Computed values

As measured, FeS (P-62c) has a volume of 15.10 Å³/atom (diffraction). Calculations on iron(II) sulfide (FeS) (space group No. 194) with PET-OMat-S (machine-learned potential) yield an average volume per atom of 12 Å3/atom. Calculations on Mg2HfSnO6 (space group P4/mmm) with DFT (PBEsol) yield an average volume per atom of 13 Å3/atom. With PET-MAD-S 1.6 (machine-learned potential), we obtain for ordered Ga0.75Al0.25As (space group No. 156) (under an applied pressure of 3 GPa) an average volume per atom of 22 Å3/atom. With SevenNet-0 (machine-learned potential), we obtain for Ir5Ni3Ge4 (space group No. 25) (remark: doubtful: it relaxed to a cell whose proportions differ from the given one's by over 8%) an average volume per atom of 14 Å3/atom. With PET-OMAD-S (machine-learned potential), we obtain for HfWSiC (space group No. 47) an average volume per atom of 14 Å3/atom. In experiments on Pd3Sn (Pm-3m), the volume is 15.71 Å³/atom (diffraction). With DFT (PBE), we obtain for L12 Pd3Sn an average volume per atom of 17 Å3/atom. Calculations on Na2MnFeF7 (space group No. 74) with PBE+U yield an average volume per atom of 14 Å3/atom. With DFT (PBEsol), we obtain for InTlBi2 (space group No. 156) (under an applied pressure of 1.5 GPa) an average volume per atom of 38 Å3/atom.